At the r2SCAN+rVV10 shifted to the HSE06 gap level, C₁₄H₁₂Ag₂N₈S₂ [#41] shows a refractive index at 589 nm (along a) of 2.38, a refractive index at 589 nm (along b) of 1.94 and a refractive index at 589 nm (along c) of 1.69.

At the r2SCAN shifted to the HSE06 gap level, hexagonal Na₂CO₃ shows a refractive index at 589 nm (across c) of 1.56 and a refractive index at 589 nm (along c) of 1.42. Experimentally, Na2CO3 (C2/m) has a refractive index of 1.535 (powder). Experimentally, Na2CO3 (phase not stated) has a refractive index of 1.535 (single listed value).

According to r2SCAN shifted to the HSE06 gap, PtAg₂F₈ [#12] has a refractive index at 589 nm (at 28° from b) of 2.74, a refractive index at 589 nm (at 43° from c) of 2.79 and a refractive index at 589 nm (at 28° from a) of 3.37.

At the r2SCAN+rVV10 shifted to the HSE06 gap level, ReCaBr₆ [#148] shows a refractive index at 589 nm (across c) of 2.29 and a refractive index at 589 nm (along c) of 2.32.

At the r2SCAN+rVV10 shifted to the HSE06 gap level, TiBaSe₃ [#9] shows a refractive index at 589 nm (perpendicular to the ab plane) of 3.37, a refractive index at 589 nm (along a) of 3.39 and a refractive index at 589 nm (along b) of 3.59. As measured, TiBaSe3 (P31c) has a refractive index of 3.2 (in the basal plane, polarised FTIR with ellipsometry).

At the r2SCAN+rVV10 shifted to the HSE06 gap level, Sc₇FeBr₁₂ [#148] shows a refractive index at 589 nm (across c) of 2.93 and a refractive index at 589 nm (along c) of 2.90.

According to r2SCAN+rVV10 shifted to the HSE06 gap, claudetite (As₂O₃) has a refractive index at 589 nm (at 54° from c) of 1.97, a refractive index at 589 nm (along b) of 2.00 and a refractive index at 589 nm (at 16° from a) of 2.04. When it is measured, the refractive index is 1.92 (claudetite).

At the r2SCAN+U shifted to the HSE06 gap level, CrFeLi₂O₄ [#2] shows a refractive index at 589 nm (perpendicular to the bc plane) of 2.00, a refractive index at 589 nm (at 28° from c) of 2.23 and a refractive index at 589 nm (at 39° from b) of 2.24.

According to r2SCAN shifted to the HSE06 gap, HfCrAgS₄ [#10] has a refractive index at 589 nm (at 11° from c) of 3.25, a refractive index at 589 nm (at 15° from a) of 3.60 and a refractive index at 589 nm (along b) of 3.79.

According to r2SCAN shifted to the HSE06 gap, BeGeP2 [I-42d] has a refractive index at 589 nm (across c) of 3.34 and a refractive index at 589 nm (along c) of 3.29.

According to r2SCAN+U shifted to the HSE06 gap, U₂SrK₂O₇ [#139] has a refractive index at 589 nm (across c) of 1.90 and a refractive index at 589 nm (along c) of 1.97.

According to r2SCAN+rVV10 shifted to the HSE06 gap, NpUBaS₆ [#163] has a refractive index at 589 nm (across c) of 3.03 and a refractive index at 589 nm (along c) of 2.51.

At the r2SCAN+U+rVV10 shifted to the HSE06 gap level, SnNiF₄ [#5] shows a refractive index at 589 nm (perpendicular to the bc plane) of 1.77, a refractive index at 589 nm (along c) of 1.83 and a refractive index at 589 nm (along b) of 1.95.

At the r2SCAN shifted to the HSE06 gap level, Tb₂O₅C [#63] shows a refractive index at 589 nm (along a) of 1.80, a refractive index at 589 nm (along b) of 1.90 and a refractive index at 589 nm (along c) of 1.89.

According to r2SCAN+rVV10 shifted to the HSE06 gap, Bi₂Ag₂Rb₃Cs [#6] has a refractive index at 589 nm (at 33° from a) of 3.27, a refractive index at 589 nm (along b) of 4.06 and a refractive index at 589 nm (at 48° from c) of 4.40.

At the r2SCAN shifted to the HSE06 gap level, Ra(OH)Cl [Pnma] shows a refractive index at 589 nm (along a) of 1.78, a refractive index at 589 nm (along b) of 1.79 and a refractive index at 589 nm (along c) of 1.78.